Computed values

When LaGaTe2 (space group Pmn21) is calculated with HSE, the energy at which optical absorption first reaches 10 per micrometre is 2.053 eV, the power reflection coefficient at 589 nm is 42.82 %, the imaginary part of the refractive index at 589 nm is 0.584, the index of refraction at 193 nm is 1.147 and the imaginary part of the refractive index at 193 nm is 2.430.

We ran MACE-MPA-0 (machine-learned potential) on SrCaPd4Al2 (space group P21/m) (2 + 2 superlattice) and found that its incompressibility is 46 GPa.

When CaCdSi2O6 (space group P4/mmm) (2 + 2 superlattice) is calculated with GGA-PBEsol, the calculated bandgap energy is 1.54 eV.

When CsKAu2Cl8 (space group C2) (1 + 1 superlattice) is calculated with PET-OMAD-S+D3(BJ) (machine-learned potential), the E_form is -1.04 eV atom⁻¹.

We ran HSE on ZnHfO3 (space group R3c) and found that its effective mass of electrons is 0.40 m_e.

We ran PET-OMat-S (machine-learned potential) on FeReAu2Ga4 (space group Pmm2) (1 + 1 superlattice) and found that its E_form is 0.01 eV atom⁻¹.

We ran MACE-MPA-0 (machine-learned potential) on FeCo4 (space group I4/m) and found that its E_form is 0.02 eV atom⁻¹.

When potassium chloride is calculated with AM05, the highest zone-center phonon frequency of the computed cell is 123.0 1/cm.

When WMoRuRh (space group P4mm) (3 + 3 superlattice) is calculated with r²SCAN, the average DOS within approximately ±0.4 eV of the Fermi level is 0.752 states/eV per atom.

When BaSrZr2As4 (space group P-6m2) (1 + 1 superlattice) is calculated with TM, the E_form is -1.18 eV atom⁻¹.

When MnCoSi (space group Pnma) is calculated with r²SCAN, the atomic volume is 12.0 Å³/atom. Experimentally, it has a volume of 12.34 Å³/atom (diffraction).

When V2Ru2CoNiPt2 (space group Pmmm) (2 + 2 superlattice) is calculated with r²SCAN, the E_form is -0.30 eV atom⁻¹.

We ran PBEsol+DMFT on LaZrCo2Si2 (space group P-3m1) and found that its largest persistent d-electron local moment in the paramagnet is 0.262 μ_B, its maximum short-time (τ = 0) d-shell moment is 1.443 μ_B and its quasi-particle mass in units of the bare band mass is 1.334.

When NbRuO4 (space group Cmmm) (1 + 1 superlattice) is calculated with r²SCAN, the E_form is -2.07 eV atom⁻¹.

We ran GGA-PBEsol on SrPb2 (space group P-3m1) and found that its C44 is 22.34 GPa, its VRH Poisson's ratio is 0.311, its vL (polycrystal) is 2.542 km s⁻¹, its aggregate shear-wave velocity VS is 1.331 km s⁻¹ and its Debye temperature (elastic) is 137.1 K.

When hexagonal lanthanum oxide (space group P-3m1) is calculated with MACE-MPA-0 (machine-learned potential), the E_form is -3.60 eV atom⁻¹. In experiments on La2O3 (P-3m1), the formation enthalpy is -1794.2 kJ/mol (hexagonal).

When LaZrCo2Ge2 (space group P-3m1) is calculated with HSE (remark: doubtful: it includes the strain energy of another functional's geometry), the E_form is -0.52 eV atom⁻¹.

We ran PET-OMat-S (machine-learned potential) on ordered Cr3Sn0.5Ge0.5 (space group P-6m2) (1 + 1 superlattice) and found that its incompressibility is 168 GPa.

When CaMgPN3 (space group Cm) (1 + 1 superlattice) is calculated with r²SCAN, the atomic volume is 12.4 Å³/atom.

We ran GGA-PBEsol on E-phase TiNiSi and found that its average DOS within approximately ±0.4 eV of the Fermi level is 0.528 states/eV per atom.

We ran r²SCAN on Ti4CrWAl4 (space group P4/m) and found that its calculated bandgap energy is 0.00 eV.

We ran r²SCAN on BaSrIn2Sn2H2 (space group Pc) (2 + 2 superlattice) and found that its atomic volume is 25.8 Å³/atom.

We ran PET-MAD-S 1.6 (machine-learned potential) on Cs2Al2BiAsH2 (space group P3m1) (1 + 1 superlattice) and found that its E_form is -0.44 eV atom⁻¹.

When ordered Sn0.5Ge0.5Se2 (space group P2221) (2 + 2 superlattice) is calculated with GW (G₀W₀@r2SCAN), the energy at which optical absorption first reaches 10 per micrometre is 3.091 eV, the power reflection coefficient at 589 nm is 21.72 %, the index of refraction at 589 nm is 2.745, the imaginary part of the refractive index at 589 nm is 0.000, the index of refraction at 193 nm is 1.992 and the imaginary part of the refractive index at 193 nm is 1.885.